DFT results

Compound & Space group & Case & measured & Method & Result \\
\hline
Mg6NPBi2 & Fm-3m & - & - & hybrid DFT (HSE06) & cell length a 9.263 Å; calculated density 5.088 g/cm³; mean NN distance 2.397 Å \\
Na2AgCl3 & Immm & +2% biaxial strain in the (001) plane & - & hybrid DFT (HSE06) & cell length a 4.081 Å; b-axis lattice constant 5.743 Å; cell length c 11.71 Å; calculated density 3.148 g/cm³; mean NN distance 2.812 Å; shortest Cl–neighbor distance in the first coordination shell 2.809 Å \\
In6P3AsSb2 & P3m1 & - & - & DFT (r2SCAN) & cell length a 4.349 Å; cell length c 21.41 Å; calculated density 5.210 g/cm³; mean NN distance 2.615 Å; shortest In–neighbor distance in the first coordination shell 2.551 Å; d_max from In to its first coordination shell 2.830 Å \\
Ag2O3 & Fdd2 & - & a = 10.49, b = 12.869, c = 3.664 Å (diffraction, on the paper's own axes), density 7.084 g/cm³ & DFT (r2SCAN) & cell length a 10.49 Å; b-axis lattice constant 12.90 Å; cell length c 3.695 Å; calculated density 7.002 g/cm³; mean NN distance 1.982 Å \\
C54 titanium disilicide & - & -2.4% strain applied along the [100] axis & TiSi2 (Fddd): a = 4.8, b = 8.268, c = 8.552 Å (diffraction, on the paper's own axes); unstrained TiSi2 (Fddd): density 4.1 g/cm³ & DFT (r2SCAN) & cell length a 4.662 Å; b-axis lattice constant 8.240 Å; cell length c 8.567 Å; calculated density 4.200 g/cm³; mean NN distance 2.524 Å; shortest Si–neighbor distance in the first coordination shell 2.513 Å \\
ThCr2Si2-type Co2SrSi2 & - & - & a = 3.974 Å (powder X-ray diffraction) & DFT (r2SCAN) & cell length a 3.904 Å; cell length c 10.86 Å; calculated density 5.252 g/cm³; mean NN distance 2.432 Å; shortest Sr–neighbor distance in the first coordination shell 3.197 Å; d_max from Sr to its first coordination shell 3.343 Å \\
ScMnAsO & P4/nmm & +0.5% biaxial strain in the (001) plane & - & DFT (r2SCAN) & cell length a 3.828 Å; cell length c 8.460 Å; calculated density 5.112 g/cm³; mean NN distance 2.306 Å; shortest As–neighbor distance in the first coordination shell 2.490 Å; d_max from As to its first coordination shell 2.490 Å \\
SnNiNb & F-43m & external pressure of 3 GPa & - & DFT (r2SCAN) & cell length a 5.937 Å; calculated density 8.581 g/cm³; mean NN distance 2.571 Å; shortest Sn–neighbor distance in the first coordination shell 2.571 Å; d_max from Sn to its first coordination shell 2.571 Å; ΔV/V0 -1.844 % \\
Ir3Si & I4/mcm & - & a = 5.222, c = 7.934 Å (SeTl type), density 18.511 g/cm³ (X-ray) & DFT (PBEsol) & cell length a 5.221 Å; cell length c 7.973 Å; calculated density 18.48 g/cm³; mean NN distance 2.466 Å \\
ordered Hg0.5Zn0.5S & Pna2_1 & (001) plane strained biaxially by +1% & - & hybrid DFT (HSE06) & cell length a 6.983 Å; b-axis lattice constant 8.099 Å; cell length c 6.513 Å; calculated density 5.953 g/cm³; mean NN distance 2.414 Å; shortest Zn–neighbor distance in the first coordination shell 2.360 Å \\
ordered Ga0.5Al0.5P & R3m & external pressure of 4.5 GPa & - & DFT (r2SCAN) & cell length a 3.804 Å; cell length c 18.63 Å; calculated density 3.385 g/cm³; mean NN distance 2.329 Å; shortest Al–neighbor distance in the first coordination shell 2.328 Å; d_max from Al to its first coordination shell 2.331 Å \\
ordered In0.25Ga0.75P0.5As0.5 & R3m & - & - & DFT (r2SCAN) & cell length a 4.002 Å; cell length c 39.51 Å; calculated density 4.871 g/cm³; mean NN distance 2.430 Å \\
PtWZr6 & I4/mmm & -1.6% strain applied along the [110] axis & - & DFT (r2SCAN) & cell length a 4.679 Å; cell length c 15.08 Å; calculated density 9.317 g/cm³; mean NN distance 2.922 Å; shortest Zr–neighbor distance in the first coordination shell 2.872 Å; d_max from Zr to its first coordination shell 3.882 Å \\
NiSrGe3 & Fmm2 & - & - & DFT (r2SCAN) & cell length a 6.172 Å; b-axis lattice constant 6.174 Å; cell length c 9.965 Å; calculated density 6.370 g/cm³; mean NN distance 2.546 Å; average distance from Ge to its 4 nearest neighbors 2.584 Å \\
Sn3Rh4Nb4Sb & P-43m & (111) plane strained biaxially by -0.5% & - & DFT (r2SCAN) & cell length a 6.158 Å; calculated density 8.968 g/cm³; mean NN distance 2.656 Å; shortest Sn–neighbor distance in the first coordination shell 2.673 Å; d_max from Sn to its first coordination shell 2.680 Å; perpendicular strain ε⊥ along the (111) normal 0.492 % \\
AlGa3S4F4 & P3m1 & - & - & rVV10 & cell length a 7.359 Å; cell length c 5.004 Å; calculated density 3.116 g/cm³; mean NN distance 1.946 Å \\